[PET-OMAD-S (machine-learned potential)] Y₃GaSe₂ (Immm), biaxial ε∥ = -2%, (001) plane: average volume per atom = 23.1 A^3/atom
[MS0] RbCu3SSe (P3m1): average volume per atom = 26.1 A^3/atom
[r²SCANh] ScInPbBr₆ (P312): average volume per atom = 36.6 A^3/atom
[PET-OMAD-S (machine-learned potential)] ordered In₀.₅Al₀.₅N (P3m1), pressurized to 2 GPa: average volume per atom = 12.8 A^3/atom
[r2SCAN] InAlBi2 (Pmmn): average volume per atom = 27.8 A^3/atom
[r2SCAN] SrMg₂TeO₆ (R-3), pressurized to 7.5 GPa: average volume per atom = 12.1 A^3/atom
[PET-OMAD-S (machine-learned potential)] PbFCl-type LaSF: average volume per atom = 18.9 A^3/atom; vs measured: volume 19.09 Å³/atom (diffraction)
[r2SCAN] CoPdZn₂N (P4/mmm): average volume per atom = 12.1 A^3/atom
[SOGGA] MnAlO₃ (R-3) (remark: not the ground state): average volume per atom = 9.3 A^3/atom
[AM05] Mo3Cu (P2/m): average volume per atom = 14.5 A^3/atom
[PET-OMat-S (machine-learned potential)] Fe₈Co₂GaSn (I4/mmm): average volume per atom = 12.3 A^3/atom
[r2SCAN] CsK₂Cu₃As₂ (R-3m): average volume per atom = 26.0 A^3/atom